| crystal | space group | case | theory | remark | result | experimental value |
|---|---|---|---|---|---|---|
| GaAl2P3 | P31m, #157 | (10-10)-oriented surface, thickness t = 5.8 Å | HSEsol | - | electron affinity χ 4.34 eV | - |
| MnCo2Al | - | (110)-oriented film, around 10 Å in thickness | PBEsol+DMFT | - | max. long-lived d moment (PM state) 3.482 μB; largest instantaneous d-shell moment m_inst 3.654 μB | - |
| La2Pd6Zn | P-3m1, #164 | (10-10)-oriented surface, thickness t = 9.9 Å | DFT-r2SCAN | doubtful | work function Φ 3.21 eV | - |
| Sc3PtC | Imma | neutral Sc-on-Pt antisite, 30-atom cell | BEEF-vdW | - | electronic density of states near the Fermi level (within about 0.4 eV) 0.861 states/eV per atom | - |
| CaRu2GeAs | I4mm | - | SevenNet-l3i5 (machine-learned potential) | - | bulk modulus B0 103 GPa | - |
| BaPtGe3 | Fmm2 | - | DFT-PBEsol | - | calculated E_gap 0.00 eV | - |
| Si6GeSn5 | Cm | neutral Si vacancy (site 4 of 6), 36-atom cell, from the pure elements | vdW-DF3-opt1 | doubtful: it includes the strain energy of another functional's geometry | E_f 0.69 eV | - |
| Ta3NbPd8 | Immm | - | DFT-PBEsol | doubtful: it relaxed to a cell whose proportions differ from the given one's by over 8% | calculated E_gap 0.00 eV | - |
| Ce2Br5 | P2_1/m, #11 | - | DFT-HSE06 | doubtful: it includes the strain energy of another functional's geometry | formation enthalpy -2.34 eV per atom | - |
| RbZn2BO3Cl2 | R32 | Cd substituting for Zn, 12.5% Cd | DFT-PBEsol | - | calculated largest eigenvalue gap in the neighborhood of the Fermi level 3.595 eV; calculated HOMO-LUMO energy gap ΔEHL 3.595 eV | undoped RbZn2BO3Cl2 (R32): optical gap 6.25 eV (UV absorption edge) |
| Sn3Ge3Si2 | Pm | Sb substituting for Sn (next to 1 Ge, 1 Si and 2 Sn), 1 in 12 | DFT-HSE06 | - | calculated HOMO-LUMO energy gap ΔEHL 0.000 eV | - |
| VMoF6 | R-3 | (10-10) surface, 7.4 Å film | DFT-r2SCAN | - | ionisation energy 6.54 eV | - |
| TiAl5 | C2/m | Ga substituting for Al (site 1 of 3), 1 in 30 | DFT-r2SCAN | - | substitutional energy 0.16 eV | - |
| PbS2 | - | (010) film, about 10 Å thick, with Ge for the outermost Pb | DFT (LDA) | doubtful | work function Φ 4.81 eV | - |
| Zn3V2O8 | Cmce | Ir substituting for Zn (site 2 of 2), 1 in 6 | mBEEF | doubtful: it includes the strain energy of another functional's geometry | substitutional energy 4.08 eV | - |
| Fe2Co2Ni | R3m, #160 | (11-20)-oriented surface, thickness t = 3.7 Å | DFT-r2SCAN | - | work function Φ 3.99 eV | - |
| PuH3 | P6_3/mmc, #194 | La on the Pu site (LaPu), 1 out of 6 | DFT (LDA) | - | electronic density of states near the Fermi level (within about 0.4 eV) 1.205 states/eV per atom; spin polarization near the Fermi level 95.53 %; total magnetic moment per cell 24.54 μB; maximum site-projected spin moment 3.927 μB | - |
| TaRhP | Pnma | - | vdW-DF2 | - | electronic density of states near the Fermi level (within about 0.4 eV) 0.579 states/eV per atom | - |
| HfAgZn14 | Amm2, #38 | neutral Zn monovacancy (VZn) (next to 2 Ag, 2 Hf and 7 Zn), 32-atom supercell | DFT-HSE06 | - | electronic density of states near the Fermi level (within about 0.4 eV) 0.237 states/eV per atom | - |
| KLaTi2O6 | C2/m | - | DFT-HSE06 | - | calculated largest eigenvalue gap in the neighborhood of the Fermi level 5.201 eV; calculated HOMO-LUMO energy gap ΔEHL 5.201 eV | - |
| RuO2 | P42/mnm | Br substituting for O, 1 in 16 | DFT-r2SCAN | - | a 4.583 Å; cell parameter along the c axis 3.141 Å; mean distance between the dopant and its 3 nearest neighbours 2.295 Å; per-atom volume change ΔV/V0 5.702 % | - |
| KZnB3O6 | P-1 | neutral O vacancy (site 6 of 6), 44-atom cell | DFT-HSE06 | - | avg. 1NN radial relaxation around the defect (+ outward, − inward) -0.236 Å; largest displacement of a host atom 0.499 Å | - |
| Ti3Ir2NiInAl2 | Amm2, #38 | (010)-oriented surface, thickness t = 6.2 Å | DFT-PBEsol | - | work function Φ 4.36 eV | - |
| BaAg2InSe4 | I-42m, #121 | neutral In monovacancy (VIn), vs. pure elements, 32 atoms/cell | DFT-PBEsol | - | E_f 3.64 eV | - |